PBE gives the (001) tetragonal FeNi2 surface (I4/mmm) (5.3 Å film) a calculated E_gap of 0.0 eV.
LDA gives a two-dimensional structure of monoclinic ordered Cd0.5Zn0.5Cl2 (C2/m) (1 layer) a calculated E_gap of 4.0 eV.
HSE06@PBE gives the (0001) layered hexagonal aluminum nitride surface (6.3 Å film) a calculated E_gap of 4.4 eV. When bulk AlN (wurtzite, P63mc) is measured, the band gap is 6.2 eV (300 K, direct).
rVV10 gives SnPt2S6 (P-31m) a calculated E_gap of 1.2 eV.
HSE06 predicts that CrPS4 (C2/m) has a calculated E_gap of 2.0 eV. Experiment gives it an optical gap of 1.4 eV (optical absorption edge).
HSE06@PBE predicts that monoclinic In2AlPAs2 (Cm) has a calculated E_gap of 1.3 eV.
LDA gives the (111) antifluorite lithium selenide surface (Fm-3m) (13.7 Å film) a calculated E_gap of 3.0 eV.
PBE predicts that the (100) orthorhombic PtNiAl2 surface (Pmn2_1) (4.1 Å film) has a calculated E_gap of 0.0 eV.
LDA gives monoclinic ScBS2O (Cc) a calculated E_gap of 2.0 eV.
r2SCAN predicts that the (010) orthorhombic WSiGe surface (Pmmn) (16.0 Å film) has a calculated E_gap of 0.0 eV.
PBEsol predicts that the (100) orthorhombic TaWMoSi6 surface (Fmm2) (9.1 Å film) has a calculated E_gap of 0.0 eV.
HSE06@PBE gives orthorhombic ordered Cs0.5Rb0.5O (Imm2) a calculated E_gap of 3.4 eV.
PBEsol gives tetragonal germanium dioxide a calculated E_gap of 1.6 eV. When it is measured, the band gap is 4.68 eV (rutile).
HSE06@PBE gives the (0001) surface of α-Ga2O3 (R-3c) (9.0 Å film) a calculated E_gap of 4.5 eV. In experiments on bulk Ga2O3 (α, corundum, R-3c), the band gap is 5.1 eV.
r2SCAN+rVV10 predicts that tetragonal BaSrZrTiO6 (I-4) has a calculated E_gap of 2.9 eV.
HSE06@PBE predicts that a (110)-oriented film of sodium iodide (about 11 Å thick, with Rb for the outermost Na) has a calculated E_gap of 4.0 eV.